Calculated properties

a hybrid's calculation of manganese's light (HSE06 ΔSCF on r²SCAN+U's structure, scaled to measurement) predicts that defect chalcopyrite CdGa2S4 has an energy of Mn²⁺'s emission of 2.05 eV.

HSE gives zincblende ZnO a calculated least direct gap of 2.40 eV. When it is measured, the band gap is 3.27 eV (zinc blende).

Our DFT code (LDA) gives Si3Ge5 on +0%-strained GaAs (anion first) (remark: positive if it keeps its carrier in the second material) a conduction band offset of -0.110 eV.

r²SCAN gives ZrTa6B14 (P6/m) a formation energy of -0.74 eV/atom.

VASP (RPBE) predicts that Pt-covered Os(0001) held at 160 °C under 10000 Pa (remark: counted from water less hydrogen) has an energy of adsorbed O of 1.87 eV.

r²SCAN gives PdHg2 (P4/mmm) a magnetic moment of 0.00 μB/atom.

HSE predicts that KScTe2 (R-3m) has a calculated band gap of 1.56 eV.

GGA-PBEsol predicts that SrCu (P6_3/mmc) has a formation energy of -0.07 eV/atom.

r²SCAN gives K5NO4(NO3)2 (Imm2) a formation energy of -1.05 eV/atom.

r²SCAN+rVV10 predicts that CaCuAs (P6_3/mmc) has a volume of 19.6 Å³/atom.

PBE saddles and defect formation energies, linear in coverage predicts that Cu-doped Ag (0.14% Cu, grain size d = 40 nm, Σ5(310) GBs) has an activation energy of silver at the annealed coverage of 0.365 eV.

r²SCAN gives SrTaAsS (P6_3mc) a shear modulus of 59 GPa and a Young's modulus of 147 GPa.

r²SCAN gives BaPtP (P-6m2) a formation energy of -1.19 eV/atom.

r²SCAN gives La9Ru4In5 (I4/mmm) a magnetic moment of 0.00 μB/atom.

r²SCAN predicts that MgBH (R-3m) has a formation energy of -0.10 eV/atom.

r²SCAN predicts that LuSc(PO4)2 (I-4m2) has a density of 5.16 g/cm³, an energy above competing phases of 10 meV/atom and a cohesive energy of 6.36 eV/atom.

RPBE predicts that the (31-1) surface of W4TcP5 (C2) has an adsorption energy of N by RPBE of -0.54 eV.

r²SCAN+rVV10 gives TlNO2 (Amm2) a magnetic moment of 0.00 μB/atom.

r²SCAN+rVV10 gives CaAlTeI3 (P2_1/m) a formation energy of -1.16 eV/atom.

r²SCAN+rVV10 predicts that Ge3Re4Se6 (Imm2) has a formation energy of -0.19 eV/atom.

r²SCAN+rVV10 predicts that the (100) surface of GeOF2 (P2_1/c) has an ionization potential of 10.51 eV.

r²SCAN gives ordered Ba0.5Sr0.5O (P4mm) a bulk modulus of 79 GPa, a shear modulus of 43 GPa and a Young's modulus of 110 GPa.

r²SCAN predicts that RbAuF6 (R-3) has a magnetic moment of 0.00 μB/atom.

Quantum ESPRESSO (PBE, equivalent core) gives the HO–Si(O)(O)–O–Si–CH3 surface dimer at +0.5% strain a O 1s shift of 1.00 eV and a Si 2p shift of the right atom of 1.33 eV.

r²SCAN gives Mg4Ga3B6 (R-3m) a volume of 12.1 Å³/atom.

r²SCAN predicts that TbPtAl2 (Cmcm) has a volume of 19.1 Å³/atom.

r²SCAN gives the (10-12) surface of BaPtCu (P6_3/mmc) a surface energy of 0.70 J/m2.

r²SCAN gives BaCu4Se3 (R-3m) a density of 6.49 g/cm³, an energy above competing phases of 107 meV/atom and a cohesive energy of 3.76 eV/atom.

r²SCAN gives UAl2Si2 (Cmmm) a formation energy of -0.08 eV/atom.

r²SCAN+U, at the ground state's structure predicts that K2SiS3 (C2/m) has an estimated depth of Eu²⁺'s 5d level below the conduction band of 0.77 eV.

r²SCAN predicts that Sc2O2Se (P6_3/mmc) has a volume of 14.3 Å³/atom.

r²SCAN+rVV10 predicts that Ba5W2O11 (C2/m) has an energy above competing phases of 23 meV/atom.